Within r²SCAN, A15 V3Ge (Pm-3n) is found to have a cell length a of 4.736 angstrom, a mass per unit volume of 7.046 g/cm³, a mean nearest-neighbor separation of 2.438 angstrom, a smallest first-neighbour distance of vanadium of 2.368 angstrom and a first-shell V bond distance (max.) of 2.900 angstrom. When V3Ge (Pm-3n) is measured, a = 4.769 Å (beta-W type (A15), X-ray diffraction). Within PET-OMat-S (machine-learned potential), Ni₃Cu₂Al (C2/m) is found to have a volume per atom of 11.4 Å³/atom. C₂H₆Cd (P2₁/c) (at 1 GPa) was studied in HSE06+D3, where its cell length a equals 7.028 angstrom, its cell parameter along the b axis equals 7.485 angstrom, its cell parameter along the c axis equals 7.557 angstrom, its mass per unit volume equals 2.678 g/cm³, its mean nearest-neighbor separation equals 1.206 angstrom and its smallest first-neighbour distance of cadmium equals 2.128 angstrom. Within rev-vdW-DF2, SiBiSe₃ (R3̄) (remark: doubtful: two programs disagree under rev-vdW-DF2) is found to have a hole effective mass (harmonic mean over directions) of 0.332 mₑ. HfSn₃O₈ (Cmmm) (-1.5% (100) biaxial strain) was studied in PBEsol, where its lowest zone-center optical phonon frequency (negative if imaginary) equals 88.49 cm⁻¹, its one-third of the trace of the high-frequency dielectric tensor equals 4.427 and its polarization-averaged long-wavelength refractive index equals 2.104. Within r²SCAN, Ta₃Hf₃GeSi₂ (P6̄2m) is found to have a calculated band gap of 0.00 eV. Within HSE06, NiCu (Pm3̄m) is found to have an average DOS within approximately ±0.2 eV of the Fermi level of 0.506 states/eV per atom, a near-E_F spin polarization of -53.31 % and a largest local spin magnetic moment μ_spin of 0.748 μ_B. Within r²SCAN, Sc4AsTe4 (C2/m) is found to have a volume per atom of 26.6 Å³/atom. Within optPBE-vdW, Na₂ScBiSe₂S₂ (P2/m) (remark: doubtful) is found to have an electron effective mass m* of 0.84 mₑ. Within PET-OMat-S (machine-learned potential), VMoFe2As4 (Pm) is found to have a volume per atom of 15.1 Å³/atom. Hf4Pd2AgAu5 (I4mm) (I4mm order with 50% unlike pairs) was studied in vdW-DF, where its average DOS within approximately ±0.4 eV of the Fermi level equals 0.359 states/eV per atom. Pt₂Co₅Ni₃ (P3m1) (at 20 GPa) was studied in PBEsol+DMFT, where its maximum PM-phase persistent d-shell moment equals 1.119 μ_B, its maximum instantaneous local moment of a d shell equals 1.712 μ_B and its quasiparticle mass enhancement 1/Z equals 2.245. Within PBEsol, ZnAl₂SnN₄ (I4̄2m) is found to have a static dielectric constant κ of 10.1. MgV₂O₅ (Cmcm) (+2.4% uniaxial strain parallel to [001]) was studied in PBEsol+DMFT, where its maximum PM-phase persistent d-shell moment equals 1.014 μ_B and its maximum instantaneous local moment of a d shell equals 1.592 μ_B. Mo₂InGaO₈ (Imm2) was studied in r²SCAN, where its average DOS within approximately ±0.4 eV of the Fermi level equals 0.237 states/eV per atom, its near-E_F spin polarization equals 80.13 % and its largest local spin magnetic moment μ_spin equals 1.233 μ_B. Mn₂Ru₄SiGe (P4/mmm) was studied in optB88-vdW (remark: doubtful: it includes the strain energy of another functional's geometry), where its formation enthalpy equals -0.27 eV atom⁻¹. Nb₃Au₂ (I4/mmm) (+3% uniaxial strain parallel to [001]) was studied in PBEsol, where its volume per atom equals 17.5 Å³/atom. Experimentally, unstrained Nb3Au2 (I4/mmm) has a volume of 17.34 Å³/atom (diffraction). PdFe₂Te₄ (C2/m) (+−+− spin arrangement) was studied in r²SCAN, where its net spin moment equals 0.00 Bohr magnetons per atom. Cs₃RbOI₂ (Immm) (-1% (001) biaxial strain) was studied in r²SCAN+rVV10, where its calculated minimum direct band gap equals 1.127 eV. Within BEEF-vdW, FePd6Ni2 (Fmmm) (+2.4% biaxial strain in the (001) plane) is found to have a net spin moment of 0.72 Bohr magnetons per atom. GaBN₂ (R3m) was studied in PET-OMAD-S (machine-learned potential), where its lowest zone-center optical phonon frequency (negative if imaginary) equals 262.2 cm⁻¹. Within LDA (VWN), CrPt9Ag2 (P4/mmm) (no spin) is found to have an average DOS within approximately ±0.4 eV of the Fermi level of 1.150 states/eV per atom. Within r²SCAN, CB₄Cl₆O (R3m) ([0001], [112̄0] shear strain component = +1.5%) (remark: doubtful) is found to have a hole effective mass (harmonic mean over directions) of 4.372 mₑ. Within BEEF-vdW, CuGe (Immm) (on the lattice of CuSi) is found to have a calculated band gap of 0.00 eV.